## tetragonal ScLa2Mg5 (I4/mmm, tetragonal)
MACE-MPA-0 (machine-learned potential) results
cell volume per atom: 26.9 Å3/atom

## monoclinic Hg3Pb3SeS5 (Cm, monoclinic)
PET-OMAD-S (machine-learned potential) results
cell volume per atom: 27.0 Å3/atom

## orthorhombic Tl2ZnMgCs2F8 (Amm2, orthorhombic)
HSE06 results
cell volume per atom: 18.5 Å3/atom

## YRe4Si2 (P42/mnm)
PBEsol results
cell volume per atom: 15.8 Å3/atom

## monoclinic ZnMgCd6S8 (Pm, monoclinic)
PBEsol results
cell volume per atom: 23.8 Å3/atom

## monoclinic SnCd2O4 (C2/m, monoclinic)
MACE-MPA-0 (machine-learned potential) results
cell volume per atom: 14.0 Å3/atom
experiment: SnCd2O4 (Pbam): volume = 12.51 Å³/atom (diffraction)

## TiVS3 (P21/m)
MACE-MPA-0 (machine-learned potential) results
cell volume per atom: 16.6 Å3/atom

## monoclinic BiSrO3 (C2/m, monoclinic)
HSE06 results
cell volume per atom: 15.5 Å3/atom
experiment: BiSrO3 (P21/c): volume = 15.38 Å³/atom (diffraction)

## orthorhombic Ni2Co4WMo (Cmmm, orthorhombic)
mBEEF results
cell volume per atom: 11.2 Å3/atom

## rhombohedral AlIn5AsP5 (R3, rhombohedral)
r²SCAN results
cell volume per atom: 25.2 Å3/atom

## Pb2ZrSnO6 (R3)
BEEF-vdW results
cell volume per atom: 14.5 Å3/atom

## cubic Ga4P3Bi (P-43m, cubic)
PBEsol results
cell volume per atom: 22.6 Å3/atom